Ba3SiO5 (I4/mcm): theory against experiment

Lattice constant a: measured: 7.302 Å (diffraction) | calculated: DFT-HSE06 7.299 Å; DFT-PBE 7.387 Å; DFT-PBEsol 7.22 Å; DFT-r2SCAN 7.298 Å
Volume: measured: 16.62 Å³/atom (diffraction) | calculated: SevenNet-l3i5 (machine-learned potential) 17.34 Å³/atom; DFT-r2SCAN 16.68 Å³/atom; DFT-HSE06 16.66 Å³/atom; SevenNet-0+D3(BJ) (machine-learned potential) 16.89 Å³/atom; rigid-ion Morse (force field) 16.98 Å³/atom; DFT-PBEsol 16.24 Å³/atom; r²SCAN0 16.47 Å³/atom; MACE-MPA-0+D3(BJ) (machine-learned potential) 17.04 Å³/atom; AFQMC on the volume (with the RPA's size correction) 16.52 Å³/atom; MACE-MPA-0 (machine-learned potential) 17.47 Å³/atom; SevenNet-0 (machine-learned potential) 17.34 Å³/atom; r²SCAN+D3(BJ) 16.47 Å³/atom; DFT-PBE 17.22 Å³/atom; mBEEF 16.96 Å³/atom
Lattice constant c: measured: 11.218 Å (diffraction) | calculated: DFT-PBE 11.36 Å; DFT-HSE06 11.25 Å; DFT-r2SCAN 11.27 Å; DFT-PBEsol 11.22 Å